First-principles data

alpha-Si3N4 (space group P31c), -3% biaxial strain in the (0001) plane, other dimensions held by PET-MAD-S 1.6 (machine-learned potential) => energy relative to the unstrained cell 33.58 meV/atom, mean in-plane stress, positive in tension -18.21 GPa
ScTlSeTe (space group R3m) by MACE-MPA-0 (machine-learned potential) => lowest optical phonon at the zone centre (negative if imaginary) 40.13 cm⁻¹
HfSi2N4 (space group Cc) by PBE0@PBE => theoretical smallest direct gap 3.983 eV
Pb2SnHfO6 (space group R3m) by r²SCAN+rVV10 (remark: doubtful: it includes the strain energy of another functional's geometry) => energy relative to the P4/mmm structure -30.29 meV/atom
SnGe (space group R-3m), +2.25% uniaxial strain along [11-20] by PET-MAD-S 1.6 (machine-learned potential) => volume 29.3 Å³ per atom
SrCdF4 (space group P4/mmm) by r²SCAN+D3(BJ) => mean electron mass 0.52 electron masses
Ba2ZrTiO6 (space group P4/mmm), -2% [001] uniaxial strain by r²SCAN => mean electron mass 0.67 electron masses
NbBGe2 (space group P3m1) by PET-OMat-S (machine-learned potential) => bulk modulus 85 GPa
Ni3Cu4 (space group I4/mmm) by EAM (force field) => lowest optical phonon at the zone centre (negative if imaginary) 79.94 cm⁻¹
TaNbN2 (space group P2/m) by PET-OMAD-S (machine-learned potential) => lowest optical phonon at the zone centre (negative if imaginary) -211.0 cm⁻¹
ZrTiO4 (space group P-4m2) by rSCAN => theoretical smallest direct gap 2.788 eV [measured: ZrTiO4 (alloy, Pbcn): band gap = 3.65 eV (diffuse reflectance at room temperature)]
Hf3GeO8 (space group Cmmm), at 3 GPa by HSE06@PBE => theoretical band gap 2.89 eV